| Crystal | Symmetry | Case | Method | Remark | Result | experiment |
|---|---|---|---|---|---|---|
| rhombohedral perovskite LaAlO$_{3}$ | - | - | rVV10 | - | bulk modulus 183 GPa | bulk modulus = 195.8 GPa (average of Carpenter et al.'s measured elastic constants) |
| BiCdO$_{2}$Cl | P2$_{1}$/m, No. 11 | - | r2SCAN+D3 | - | energy of formation -1.42 eV/atom | - |
| ilmenite NiTiO$_{3}$ | R$\bar{3}$, No. 148 | - | revPBE+D3 | D3 may have made this false | highest phonon at Γ with LO-TO splitting 698 cm⁻¹ | - |
| NaSc(SeO3)2 | Pnma, no. 62 | - | HSE06+D3 | - | theoretical least direct gap 5.42 eV | optical gap = 5.5 eV (298 K, UV-vis diffuse reflectance) |
| Ti$_{2}$SnC MAX phase | P6$_{3}$/mmc, No. 194 | - | MS2 | - | volume 14.9 Å³/atom | - |
| Ba$_{2}$HgS$_{5}$ | Pnma, No. 62 | after r2SCAN+rVV10 structural relaxation | DD-r2SCANH with spin-orbit coupling | - | theoretical least direct gap 3.21 eV | - |
| infinite-layer LaNiO$_{2}$ | - | - | DFT (PBE) | - | spin moment of Ni 0.68 μB | - |
| LaCuOS | P4/nmm, No. 129 | - | r2SCAN+rVV10 | - | energy of formation -2.30 eV/atom | - |
| 1T-ZrSe$_{2}$ | - | - | r2SCAN+D3 | - | theoretical least direct gap 1.34 eV | smallest direct gap = 1.61 eV |
| Heusler Ni$_{2}$TaAl | - | - | PBE+D3 | - | volume 13.0 Å³/atom | - |
| ErCl$_{3}$ | C2/m, No. 12 | - | MACE-MPA-0 (a learned potential that was trained on PBE), at its own relaxed structure and not DFT's | - | energy of formation -2.30 eV/atom | formation enthalpy = -998.7 kJ/mol (298 K) |
| beta-NaBH$_{4}$ | P4$_{2}$/nmc, No. 137 | - | AM05 | - | lattice constant a 4.349 Å; lattice constant c 5.897 Å | a = 4.332 Å (low-temperature tetragonal, below 190 K, X-ray diffraction) |
| rutile TiO$_{2}$ | - | - | B3LYP | - | isotropic shear modulus 123 GPa; isotropic Young's modulus 313 GPa; isotropic Poisson's ratio 0.269; elastic constant C11 286 GPa; elastic constant C12 177 GPa; elastic constant C13 160 GPa | shear modulus = 108.1 GPa (rutile), Young's modulus = 283 GPa (rutile, ceramic), Poisson's ratio = 0.278 (rutile, single crystal, 298 K, Hill average from single-crystal constants, ultrasonic pulse), C11 = 271.4 GPa (rutile, single crystal, 298 K, adiabatic), C12 = 176 GPa (rutile, single crystal, 293 K), C13 = 147 GPa (single crystal, 300 K) |
| Ni$_{3}$B | Pnma, No. 62 | - | AM05 | - | volume 9.1 Å³/atom | volume = 9.48 Å³/atom (293 K, diffraction) |
| alpha-Al$_{2}$O$_{3}$ | - | - | rVV10 | - | lattice constant a 4.825 Å; lattice constant c 13.147 Å | a = 4.75, c = 12.96 Å (corundum) |
| half-Heusler TiCoSb | F-43m | - | r2SCANh | - | theoretical least direct gap 2.48 eV | - |
| defect chalcopyrite ZnIn$_{2}$Te$_{4}$ | - | - | DFT (PBEsol) | - | energy of formation -0.32 eV/atom | - |
| orthoferrosilite (FeSiO$_{3}$) | - | - | DFT (r2SCAN) | - | energy of formation -2.32 eV/atom | formation enthalpy = -1195.2 kJ/mol, or -2.4775 eV/atom (ferrosilite, 298.15 K) |
| B19 TiPt | Pmma | - | DFT (r2SCAN) | - | lattice constant a 4.592 Å; lattice constant b 2.775 Å | a = 4.592, b = 2.761, c = 4.838 Å (powder, on the paper's own axes) |
| Au2HfAl | Fm-3m | - | r2SCAN+D3 | - | lattice constant a 6.541 Å | a = 6.55 Å (Cu2AlMn type, from two-phase alloy of this nominal composition, X-ray powder diffraction) |
| cadmoselite (CdSe) | - | - | DFT (r2SCAN) | - | cohesive energy 2.57 eV per atom | cohesive energy = 108.8 kcal/mol, or 2.359 eV per atom (atomization energy per formula unit) |
| alpha-CsCl | Pm$\bar{3}$m, No. 221 | - | B3LYP | - | volume 38.6 Å³/atom | volume = 34.84 Å³/atom (diffraction) |
| Heusler Ni$_{2}$NbGa | - | - | MACE-MPA-0 (a learned potential that was trained on PBE), at its own relaxed structure and not DFT's | - | energy of formation -0.33 eV/atom | - |
| β-Ga$_{2}$Se$_{3}$ | - | at the r²SCAN equilibrium geometry | r2SCANh | - | theoretical band gap 2.17 eV | band gap = 1.96 eV (β, 300 K, indirect, electroabsorption) |